Within DFT-HSE06, cubic Ag3Ge5P6 [I-43m, #217] is found to have a lattice thermal conductivity along a at 300 K by the Boltzmann equation in HSE06 of 0.73 W/(m K), a lattice thermal conductivity along b at 300 K by the Boltzmann equation in HSE06 of 0.73 W/(m K), a lattice thermal conductivity along c at 300 K by the Boltzmann equation in HSE06 of 0.73 W/(m K), a free path beyond which half of the heat is carried at 300 K by the Boltzmann equation in HSE06 of 4.7 nm, a share of the heat-carrying phonons' scattering that is by four-phonon collisions at 300 K by the Boltzmann equation in HSE06 of 19.3 % and a lattice thermal conductivity in its best direction at 300 K by the Boltzmann equation in HSE06 of 0.73 W/(m K). In the lab, Ag3Ge5P6 (I-43m) shows a thermal conductivity of 1.2 W/(m K) (300 K, lattice part, approximate value) and a thermal conductivity of 1.2 W/(m K) (300 K, approximate, described as mainly lattice part). Within DFT-HSE06, tetragonal Zn4BeS5 [I-4m2, #119] is found to have a lattice thermal conductivity along a at 300 K by the Boltzmann equation in HSE06 of 21.10 W/(m K), a lattice thermal conductivity along b at 300 K by the Boltzmann equation in HSE06 of 21.10 W/(m K), a lattice thermal conductivity along c at 300 K by the Boltzmann equation in HSE06 of 15.47 W/(m K), a free path beyond which half of the heat is carried at 300 K by the Boltzmann equation in HSE06 of 252.9 nm, a mean lattice thermal conductivity with one isotope of each element at 300 K by the Boltzmann equation in HSE06 of 20.27 W/(m K) and a share of the heat-carrying phonons' scattering that is by four-phonon collisions in HSE06 at 300 K of 12 %. Within DFT-HSE06, orthorhombic Cu2ZnSnS4 [Pmn2_1, #31] is found to have a lattice thermal conductivity along a at 300 K by the Boltzmann equation in HSE06 of 9.02 W/(m K), a lattice thermal conductivity along b at 300 K by the Boltzmann equation in HSE06 of 7.80 W/(m K), a lattice thermal conductivity along c at 300 K by the Boltzmann equation in HSE06 of 9.21 W/(m K), a free path beyond which half of the heat is carried at 300 K by the Boltzmann equation in HSE06 of 249.0 nm, a mean lattice thermal conductivity with one isotope of each element at 300 K by the Boltzmann equation in HSE06 of 8.76 W/(m K) and a share of the heat-carrying phonons' scattering that is by four-phonon collisions at 300 K by the Boltzmann equation in HSE06 of 17.7 %. Experiment gives Cu2ZnSnS4 (I-4) a thermal conductivity of 4.72 W/(m K) (300 K) and a thermal conductivity of 5.1 W/(m K) (single crystal, 295 K, 3-omega method). chalcopyrite AgGaSe2 was studied in DFT-HSE06, where its lattice thermal conductivity along a at 300 K by the Boltzmann equation in HSE06 equals 1.24 W/(m K), its lattice thermal conductivity along b at 300 K by the Boltzmann equation in HSE06 equals 1.24 W/(m K), its lattice thermal conductivity along c at 300 K by the Boltzmann equation in HSE06 equals 1.17 W/(m K), its free path beyond which half of the heat is carried at 300 K by the Boltzmann equation in HSE06 equals 35.5 nm, its mean lattice thermal conductivity with one isotope of each element at 300 K by the Boltzmann equation in HSE06 equals 1.23 W/(m K) and its share of the heat-carrying phonons' scattering that is by four-phonon collisions at 300 K by the Boltzmann equation in HSE06 equals 25.0 %. Experiment gives AgGaSe2 (I-42d) a thermal conductivity of 1.1 W/(m K) (single crystal, in the basal plane) and a thermal conductivity of 1 W/(m K) (single crystal, along c). Within DFT-HSE06, MgO [Fm-3m] is found to have a lattice thermal conductivity along a at 300 K by the Boltzmann equation in HSE06 of 54.27 W/(m K), a lattice thermal conductivity along b at 300 K by the Boltzmann equation in HSE06 of 54.27 W/(m K), a lattice thermal conductivity along c at 300 K by the Boltzmann equation in HSE06 of 54.27 W/(m K), a free path beyond which half of the heat is carried at 300 K by the Boltzmann equation in HSE06 of 40.9 nm, a mean lattice thermal conductivity with one isotope of each element at 300 K by the Boltzmann equation in HSE06 of 61.03 W/(m K) and a share of the heat-carrying phonons' scattering that is by four-phonon collisions at 300 K by the Boltzmann equation in HSE06 of 11.0 %. As measured, MgO (Fm-3m) has a thermal conductivity of 37.7 W/(m K) (298 K) and a thermal conductivity of 60 W/(m K) (295 K). rhombohedral ScInO3 [R-3, #148] was studied in DFT-HSE06, where its lattice thermal conductivity along a at 300 K by the Boltzmann equation in HSE06 equals 11.07 W/(m K), its lattice thermal conductivity along b at 300 K by the Boltzmann equation in HSE06 equals 11.07 W/(m K), its lattice thermal conductivity along c at 300 K by the Boltzmann equation in HSE06 equals 10.74 W/(m K), its free path beyond which half of the heat is carried at 300 K by the Boltzmann equation in HSE06 equals 91.3 nm, its mean lattice thermal conductivity with one isotope of each element at 300 K by the Boltzmann equation in HSE06 equals 10.97 W/(m K) and its share of the heat-carrying phonons' scattering that is by four-phonon collisions at 300 K by the Boltzmann equation in HSE06 equals 3.9 %. rhombohedral YGaO3 [R-3, #148] was studied in DFT-HSE06, where its lattice thermal conductivity along a at 300 K by the Boltzmann equation in HSE06 equals 5.77 W/(m K), its lattice thermal conductivity along b at 300 K by the Boltzmann equation in HSE06 equals 5.77 W/(m K), its lattice thermal conductivity along c at 300 K by the Boltzmann equation in HSE06 equals 6.03 W/(m K), its free path beyond which half of the heat is carried at 300 K by the Boltzmann equation in HSE06 equals 36.2 nm, its mean lattice thermal conductivity with one isotope of each element at 300 K by the Boltzmann equation in HSE06 equals 5.86 W/(m K) and its share of the heat-carrying phonons' scattering that is by four-phonon collisions at 300 K by the Boltzmann equation in HSE06 equals 4.6 %. orthorhombic Y2ZrO5 [Pnma, #62] was studied in DFT-HSE06, where its lattice thermal conductivity along a at 300 K by the Boltzmann equation in HSE06 equals 5.46 W/(m K), its lattice thermal conductivity along b at 300 K by the Boltzmann equation in HSE06 equals 7.22 W/(m K), its lattice thermal conductivity along c at 300 K by the Boltzmann equation in HSE06 equals 6.28 W/(m K), its free path beyond which half of the heat is carried at 300 K by the Boltzmann equation in HSE06 equals 33.1 nm, its mean lattice thermal conductivity with one isotope of each element at 300 K by the Boltzmann equation in HSE06 equals 6.35 W/(m K) and its share of the heat-carrying phonons' scattering that is by four-phonon collisions at 300 K by the Boltzmann equation in HSE06 equals 4.6 %. B3 MgTe was studied in DFT-HSE06, where its lattice thermal conductivity along a at 300 K by the Boltzmann equation in HSE06 equals 17.69 W/(m K), its lattice thermal conductivity along b at 300 K by the Boltzmann equation in HSE06 equals 17.69 W/(m K), its lattice thermal conductivity along c at 300 K by the Boltzmann equation in HSE06 equals 17.69 W/(m K), its free path beyond which half of the heat is carried at 300 K by the Boltzmann equation in HSE06 equals 143.2 nm, its mean lattice thermal conductivity with one isotope of each element at 300 K by the Boltzmann equation in HSE06 equals 18.63 W/(m K) and its share of the heat-carrying phonons' scattering that is by four-phonon collisions at 300 K by the Boltzmann equation in HSE06 equals 20.0 %. Within DFT-HSE06, tetragonal MgMnTe2 [P-4m2, #115] (remark: without scattering by spins) is found to have a lattice thermal conductivity along a at 300 K by the Boltzmann equation in HSE06 of 11.80 W/(m K), a lattice thermal conductivity along b at 300 K by the Boltzmann equation in HSE06 of 11.80 W/(m K), a lattice thermal conductivity along c at 300 K by the Boltzmann equation in HSE06 of 12.80 W/(m K), a mean lattice thermal conductivity with one isotope of each element at 300 K by the Boltzmann equation in HSE06 of 12.49 W/(m K) and a lattice thermal conductivity in its best direction at 300 K by the Boltzmann equation in HSE06 of 12.80 W/(m K). Within DFT-HSE06, tetragonal MgZrN2 [I4_1/amd, #141] is found to have a lattice thermal conductivity along a at 300 K by the Boltzmann equation in HSE06 of 13.53 W/(m K), a lattice thermal conductivity along b at 300 K by the Boltzmann equation in HSE06 of 13.53 W/(m K), a lattice thermal conductivity along c at 300 K by the Boltzmann equation in HSE06 of 11.04 W/(m K), a free path beyond which half of the heat is carried at 300 K by the Boltzmann equation in HSE06 of 104.9 nm, a mean lattice thermal conductivity with one isotope of each element at 300 K by the Boltzmann equation in HSE06 of 12.98 W/(m K) and a share of the heat-carrying phonons' scattering that is by four-phonon collisions at 300 K by the Boltzmann equation in HSE06 of 10.2 %. rhombohedral InAl(BO3)2 [R-3, #148] was studied in DFT-HSE06, where its lattice thermal conductivity along a at 300 K by the Boltzmann equation in HSE06 equals 18.69 W/(m K), its lattice thermal conductivity along b at 300 K by the Boltzmann equation in HSE06 equals 18.69 W/(m K), its lattice thermal conductivity along c at 300 K by the Boltzmann equation in HSE06 equals 15.84 W/(m K), its free path beyond which half of the heat is carried at 300 K by the Boltzmann equation in HSE06 equals 67.0 nm, its mean lattice thermal conductivity with one isotope of each element at 300 K by the Boltzmann equation in HSE06 equals 17.91 W/(m K) and its share of the heat-carrying phonons' scattering that is by four-phonon collisions at 300 K by the Boltzmann equation in HSE06 equals 3.0 %. trigonal Mg2ZnO3 [P-3m1, #164] was studied in DFT-HSE06, where its lattice thermal conductivity along a at 300 K by the Boltzmann equation in HSE06 equals 13.74 W/(m K), its lattice thermal conductivity along b at 300 K by the Boltzmann equation in HSE06 equals 13.74 W/(m K), its lattice thermal conductivity along c at 300 K by the Boltzmann equation in HSE06 equals 8.76 W/(m K), its free path beyond which half of the heat is carried at 300 K by the Boltzmann equation in HSE06 equals 12.9 nm, its mean lattice thermal conductivity with one isotope of each element at 300 K by the Boltzmann equation in HSE06 equals 12.52 W/(m K) and its share of the heat-carrying phonons' scattering that is by four-phonon collisions at 300 K by the Boltzmann equation in HSE06 equals 9.1 %. tetragonal RuIn3 [P4_2/mnm, #136] was studied in DFT-HSE06, where its lattice thermal conductivity along a at 300 K by the Boltzmann equation in HSE06 equals 4.54 W/(m K), its lattice thermal conductivity along b at 300 K by the Boltzmann equation in HSE06 equals 4.54 W/(m K), its lattice thermal conductivity along c at 300 K by the Boltzmann equation in HSE06 equals 3.77 W/(m K), its free path beyond which half of the heat is carried at 300 K by the Boltzmann equation in HSE06 equals 54.4 nm, its mean lattice thermal conductivity with one isotope of each element at 300 K by the Boltzmann equation in HSE06 equals 4.30 W/(m K) and its share of the heat-carrying phonons' scattering that is by four-phonon collisions at 300 K by the Boltzmann equation in HSE06 equals 4.7 %. In experiments on it, the thermal conductivity is 2 W/(m K) (polycrystal, 290 K, steady state). Fe2SiO4 [Pnma] was studied in DFT-HSE06 (remark: without scattering by spins, k-mesh untested), where its lattice thermal conductivity along a at 300 K by the Boltzmann equation in HSE06 equals 2.01 W/(m K), its lattice thermal conductivity along b at 300 K by the Boltzmann equation in HSE06 equals 4.97 W/(m K), its lattice thermal conductivity along c at 300 K by the Boltzmann equation in HSE06 equals 4.43 W/(m K), its mean lattice thermal conductivity with one isotope of each element at 300 K by the Boltzmann equation in HSE06 equals 3.83 W/(m K) and its lattice thermal conductivity in its best direction at 300 K by the Boltzmann equation in HSE06 equals 4.97 W/(m K). In the lab, it shows a thermal conductivity of 3 W/(m K) (polycrystal, 94% dense, 295 K, quoted from Takeda et al.) and a thermal conductivity of 3.5 W/(m K) (296 K). Within DFT-HSE06, orthorhombic MgB4 [Pnma, #62] is found to have a lattice thermal conductivity along a at 300 K by the Boltzmann equation in HSE06 of 13.16 W/(m K), a lattice thermal conductivity along b at 300 K by the Boltzmann equation in HSE06 of 17.83 W/(m K), a lattice thermal conductivity along c at 300 K by the Boltzmann equation in HSE06 of 13.93 W/(m K), a free path beyond which half of the heat is carried at 300 K by the Boltzmann equation in HSE06 of 31.0 nm, a mean lattice thermal conductivity with one isotope of each element at 300 K by the Boltzmann equation in HSE06 of 16.30 W/(m K) and a share of the heat-carrying phonons' scattering that is by four-phonon collisions at 300 K by the Boltzmann equation in HSE06 of 9.1 %. Within DFT-HSE06, monoclinic PbSc2Te4 [P2/m, #10] is found to have a lattice thermal conductivity along a at 300 K by the Boltzmann equation in HSE06 of 1.29 W/(m K), a lattice thermal conductivity along b at 300 K by the Boltzmann equation in HSE06 of 1.62 W/(m K), a lattice thermal conductivity along c at 300 K by the Boltzmann equation in HSE06 of 0.99 W/(m K), a free path beyond which half of the heat is carried at 300 K by the Boltzmann equation in HSE06 of 11.0 nm, a mean lattice thermal conductivity with one isotope of each element at 300 K by the Boltzmann equation in HSE06 of 1.27 W/(m K) and a share of the heat-carrying phonons' scattering that is by four-phonon collisions at 300 K by the Boltzmann equation in HSE06 of 13.0 %. CaV2O6 [C2/m] was studied in DFT-HSE06, where its lattice thermal conductivity along a at 300 K by the Boltzmann equation in HSE06 equals 2.01 W/(m K), its lattice thermal conductivity along b at 300 K by the Boltzmann equation in HSE06 equals 5.83 W/(m K), its lattice thermal conductivity along c at 300 K by the Boltzmann equation in HSE06 equals 3.08 W/(m K), its free path beyond which half of the heat is carried at 300 K by the Boltzmann equation in HSE06 equals 4.5 nm, its mean lattice thermal conductivity with one isotope of each element at 300 K by the Boltzmann equation in HSE06 equals 3.60 W/(m K) and its share of the heat-carrying phonons' scattering that is by four-phonon collisions at 300 K by the Boltzmann equation in HSE06 equals 28.4 %. Within DFT-HSE06, tetragonal Ga2SiTe [I-42d, #122] is found to have a lattice thermal conductivity along a at 300 K by the Boltzmann equation in HSE06 of 11.69 W/(m K), a lattice thermal conductivity along b at 300 K by the Boltzmann equation in HSE06 of 11.69 W/(m K), a lattice thermal conductivity along c at 300 K by the Boltzmann equation in HSE06 of 10.17 W/(m K), a free path beyond which half of the heat is carried at 300 K by the Boltzmann equation in HSE06 of 150.1 nm, a mean lattice thermal conductivity with one isotope of each element at 300 K by the Boltzmann equation in HSE06 of 11.53 W/(m K) and a share of the heat-carrying phonons' scattering that is by four-phonon collisions at 300 K by the Boltzmann equation in HSE06 of 9.5 %. Lu2O2S [P-3m1] was studied in DFT-HSE06, where its lattice thermal conductivity along a at 300 K by the Boltzmann equation in HSE06 equals 15.67 W/(m K), its lattice thermal conductivity along b at 300 K by the Boltzmann equation in HSE06 equals 15.67 W/(m K), its lattice thermal conductivity along c at 300 K by the Boltzmann equation in HSE06 equals 9.87 W/(m K), its free path beyond which half of the heat is carried at 300 K by the Boltzmann equation in HSE06 equals 48.2 nm, its mean lattice thermal conductivity with one isotope of each element at 300 K by the Boltzmann equation in HSE06 equals 13.78 W/(m K) and its share of the heat-carrying phonons' scattering that is by four-phonon collisions in HSE06 at 300 K equals 5 %. inverse spinel Zn2SnO4 [Imma, #74] was studied in DFT-HSE06, where its lattice thermal conductivity along a at 300 K by the Boltzmann equation in HSE06 equals 10.98 W/(m K), its lattice thermal conductivity along b at 300 K by the Boltzmann equation in HSE06 equals 14.43 W/(m K), its lattice thermal conductivity along c at 300 K by the Boltzmann equation in HSE06 equals 10.83 W/(m K), its free path beyond which half of the heat is carried at 300 K by the Boltzmann equation in HSE06 equals 128.8 nm, its mean lattice thermal conductivity with one isotope of each element at 300 K by the Boltzmann equation in HSE06 equals 12.29 W/(m K) and its share of the heat-carrying phonons' scattering that is by four-phonon collisions at 300 K by the Boltzmann equation in HSE06 equals 6.9 %. orthorhombic KCuZrSe3 [Cmcm, #63] was studied in DFT-HSE06, where its lattice thermal conductivity along a at 300 K by the Boltzmann equation in HSE06 equals 1.96 W/(m K), its lattice thermal conductivity along b at 300 K by the Boltzmann equation in HSE06 equals 0.45 W/(m K), its lattice thermal conductivity along c at 300 K by the Boltzmann equation in HSE06 equals 1.71 W/(m K), its free path beyond which half of the heat is carried at 300 K by the Boltzmann equation in HSE06 equals 8.3 nm, its mean lattice thermal conductivity with one isotope of each element at 300 K by the Boltzmann equation in HSE06 equals 1.38 W/(m K) and its share of the heat-carrying phonons' scattering that is by four-phonon collisions at 300 K by the Boltzmann equation in HSE06 equals 16.2 %. Within DFT-HSE06, tetragonal ZnBeTe2 [P-4m2, #115] is found to have a lattice thermal conductivity along a at 300 K by the Boltzmann equation in HSE06 of 21.60 W/(m K), a lattice thermal conductivity along b at 300 K by the Boltzmann equation in HSE06 of 21.60 W/(m K), a lattice thermal conductivity along c at 300 K by the Boltzmann equation in HSE06 of 18.02 W/(m K), a free path beyond which half of the heat is carried at 300 K by the Boltzmann equation in HSE06 of 114.2 nm, a mean lattice thermal conductivity with one isotope of each element at 300 K by the Boltzmann equation in HSE06 of 22.36 W/(m K) and a share of the heat-carrying phonons' scattering that is by four-phonon collisions at 300 K by the Boltzmann equation in HSE06 of 10.9 %. zincblende GaAs was studied in DFT-HSE06, where its lattice thermal conductivity along a at 300 K by the Boltzmann equation in HSE06 equals 45.05 W/(m K), its lattice thermal conductivity along b at 300 K by the Boltzmann equation in HSE06 equals 45.05 W/(m K), its lattice thermal conductivity along c at 300 K by the Boltzmann equation in HSE06 equals 45.05 W/(m K), its free path beyond which half of the heat is carried at 300 K by the Boltzmann equation in HSE06 equals 213.4 nm, its mean lattice thermal conductivity with one isotope of each element at 300 K by the Boltzmann equation in HSE06 equals 46.09 W/(m K) and its share of the heat-carrying phonons' scattering that is by four-phonon collisions at 300 K by the Boltzmann equation in HSE06 equals 10.0 %. Experiment gives it a thermal conductivity of 0.46 W/(cm K) (high resistivity) and a thermal conductivity of 46 W/(m K) (typical value). Within DFT-HSE06, tetragonal Li2MgGeS4 [I-4, #82] is found to have a lattice thermal conductivity along a at 300 K by the Boltzmann equation in HSE06 of 9.91 W/(m K), a lattice thermal conductivity along b at 300 K by the Boltzmann equation in HSE06 of 9.91 W/(m K), a lattice thermal conductivity along c at 300 K by the Boltzmann equation in HSE06 of 12.34 W/(m K), a free path beyond which half of the heat is carried at 300 K by the Boltzmann equation in HSE06 of 79.7 nm, a mean lattice thermal conductivity with one isotope of each element at 300 K by the Boltzmann equation in HSE06 of 11.03 W/(m K) and a share of the heat-carrying phonons' scattering that is by four-phonon collisions at 300 K by the Boltzmann equation in HSE06 of 11.0 %. α-FeF3 was studied in DFT-HSE06 (remark: without scattering by spins), where its lattice thermal conductivity along a at 300 K by the Boltzmann equation in HSE06 equals 4.78 W/(m K), its lattice thermal conductivity along b at 300 K by the Boltzmann equation in HSE06 equals 4.78 W/(m K), its lattice thermal conductivity along c at 300 K by the Boltzmann equation in HSE06 equals 5.28 W/(m K), its mean lattice thermal conductivity with one isotope of each element at 300 K by the Boltzmann equation in HSE06 equals 4.95 W/(m K) and its lattice thermal conductivity in its best direction at 300 K by the Boltzmann equation in HSE06 equals 5.28 W/(m K). hexagonal Al(IO3)3 [P6_3, #173] was studied in DFT-HSE06, where its lattice thermal conductivity along a at 300 K by the Boltzmann equation in HSE06 equals 1.77 W/(m K), its lattice thermal conductivity along b at 300 K by the Boltzmann equation in HSE06 equals 1.77 W/(m K), its lattice thermal conductivity along c at 300 K by the Boltzmann equation in HSE06 equals 1.90 W/(m K), its free path beyond which half of the heat is carried at 300 K by the Boltzmann equation in HSE06 equals 22.0 nm, its mean lattice thermal conductivity with one isotope of each element at 300 K by the Boltzmann equation in HSE06 equals 1.82 W/(m K) and its share of the heat-carrying phonons' scattering that is by four-phonon collisions at 300 K by the Boltzmann equation in HSE06 equals 9.8 %. CuMg2GaS4 [I-42m] was studied in DFT-HSE06, where its lattice thermal conductivity along a at 300 K by the Boltzmann equation in HSE06 equals 5.88 W/(m K), its lattice thermal conductivity along b at 300 K by the Boltzmann equation in HSE06 equals 5.88 W/(m K), its lattice thermal conductivity along c at 300 K by the Boltzmann equation in HSE06 equals 5.40 W/(m K), its free path beyond which half of the heat is carried at 300 K by the Boltzmann equation in HSE06 equals 101.0 nm, its mean lattice thermal conductivity with one isotope of each element at 300 K by the Boltzmann equation in HSE06 equals 5.78 W/(m K) and its share of the heat-carrying phonons' scattering that is by four-phonon collisions at 300 K by the Boltzmann equation in HSE06 equals 13.8 %. Within DFT-HSE06, chalcopyrite ZnSiAs2 [I-42d] is found to have a lattice thermal conductivity along a at 300 K by the Boltzmann equation in HSE06 of 21.24 W/(m K), a lattice thermal conductivity along b at 300 K by the Boltzmann equation in HSE06 of 21.24 W/(m K), a lattice thermal conductivity along c at 300 K by the Boltzmann equation in HSE06 of 20.70 W/(m K), a free path beyond which half of the heat is carried at 300 K by the Boltzmann equation in HSE06 of 271.6 nm, a mean lattice thermal conductivity with one isotope of each element at 300 K by the Boltzmann equation in HSE06 of 21.85 W/(m K) and a share of the heat-carrying phonons' scattering that is by four-phonon collisions at 300 K by the Boltzmann equation in HSE06 of 9.1 %. In the lab, it shows a thermal conductivity of 0.14 W/(cm K) (300 K) and a thermal conductivity of 14 W/(m K) (298 K).